PET-OMAD-S+D3(BJ) (machine-learned potential) run on ordered Zr0.5Ti0.5O2 (I4_1md, tetragonal) finished: volume = 11.3 Å³ per atom
PET-OMat-S (machine-learned potential) run on Co2Al2Cu3 (I4mm, tetragonal) finished: volume = 12.0 Å³ per atom
LDA run on SeTe (C2/m, monoclinic), -2% biaxial strain in the (001) plane (remark: doubtful: it relaxed to a cell whose proportions differ from the given one's by over 8%) finished: volume = 28.7 Å³ per atom
r2SCAN run on MoPt2 (Immm, orthorhombic), at 8 GPa finished: volume = 14.7 Å³ per atom; vs expt.: MoPt2 (Immm) at ambient pressure: volume 14.77 Å³/atom (diffraction)
MACE-MPA-0 (machine-learned potential) run on Ba2CuFeO3S (P4/nmm, tetragonal), -1.2% biaxial strain in the (100) plane finished: volume = 16.7 Å³ per atom
r²SCAN+SOC run on Ta8Ge (I4/mmm, tetragonal) finished: volume = 17.7 Å³ per atom
r2SCAN run on Cu3Ag2Sn (Amm2, orthorhombic), +2.4% uniaxial strain along [100] finished: volume = 15.3 Å³ per atom
HSE06 run on zinc-blende MgSe (F-43m, cubic), -1.5% biaxial strain in the (001) plane finished: volume = 26.0 Å³ per atom
SevenNet-l3i5+D3(BJ) (machine-learned potential) run on ordered AgCd0.5Zn1.5GaS4 (P1, triclinic) finished: volume = 21.1 Å³ per atom
r²SCAN+D3(BJ) run on ordered Hf0.6Ti0.4Se1.8Te0.2 (P3m1, trigonal), -4.5% uniaxial strain along [11-20] finished: volume = 23.7 Å³ per atom
SevenNet-l3i5 (machine-learned potential) run on FeCoPt2Ni2 (P-6m2, hexagonal), at 2 GPa finished: volume = 12.6 Å³ per atom
HSE06 run on ordered Li0.5Na0.5AlSe2 (Fmm2, orthorhombic) finished: volume = 24.8 Å³ per atom
SevenNet-l3i5 (machine-learned potential) run on ZrTaCoSi2 (I-4m2) finished: volume = 15.9 Å³ per atom
r²SCAN+D3(BJ) run on FeN3O3Br (P63mc), at 1 GPa finished: volume = 16.2 Å³ per atom
PBEsol run on Sn3SiO8 (C222) finished: volume = 12.3 Å³ per atom
HSE06 run on BeS (P4_2/mnm, tetragonal) finished: volume = 14.9 Å³ per atom
SOGGA11 run on Hf3NbCN2 (Imm2, orthorhombic), +1% uniaxial strain along [001] finished: volume = 13.4 Å³ per atom
r2SCAN run on SrZrN2 (I-42d, tetragonal), at 1.5 GPa finished: volume = 17.5 Å³ per atom
PET-OMat-S (machine-learned potential) run on Ni4Zn5 (I4/mmm, tetragonal) finished: volume = 12.4 Å³ per atom
MACE-MPA-0 (machine-learned potential) run on HfAu4Hg (C2/m, monoclinic) (remark: doubtful: it relaxed to a cell whose proportions differ from the given one's by over 8%) finished: volume = 19.5 Å³ per atom
r²SCAN+D3(BJ) run on 2H-TaS2 (P6_3/mmc, hexagonal) finished: volume = 19.2 Å³ per atom; vs expt.: volume 19.18 Å³/atom (diffraction)
r2SCAN run on ε-Cu3Sn (Pmmn), -2.4% uniaxial strain along [010] finished: volume = 14.0 Å³ per atom; vs expt.: unstrained Cu3Sn (Pmmn): volume 14.05 Å³/atom (diffraction)
PBEsol run on RuNi2Si4 (R-3m) finished: volume = 13.2 Å³ per atom
r2SCAN run on Mg4Cd4Te3SSe4 (P1) finished: volume = 23.8 Å³ per atom
EAM (force field) run on ZrMo3 (Fm-3m, cubic) finished: volume = 16.9 Å³ per atom
r2SCAN run on Fe5BPb2 (I4/mcm) finished: volume = 15.2 Å³ per atom
SevenNet-0 (machine-learned potential) run on MgAl2N (P6_3/mmc, hexagonal) (remark: doubtful: it relaxed to a cell whose proportions differ from the given one's by over 8%) finished: volume = 14.6 Å³ per atom
SevenNet-0 (machine-learned potential) run on K2CuAuCl6 (I4/mmm), +1% biaxial strain in the (001) plane finished: volume = 27.4 Å³ per atom
PBEsol run on Ba3SrNb2O9 (P-3m1, trigonal), -1.2% uniaxial strain along [11-20] finished: volume = 15.4 Å³ per atom; vs expt.: unstrained Ba3SrNb2O9 (P63/mmc): volume 16.33 Å³/atom (diffraction)
LDA run on Ta4RhNi (I422, tetragonal) finished: volume = 15.6 Å³ per atom
PBEsol run on Ca2MoO5 (C2, monoclinic) finished: volume = 14.8 Å³ per atom
r2SCAN run on Sc3FeN (Pm-3m, cubic) finished: volume = 16.9 Å³ per atom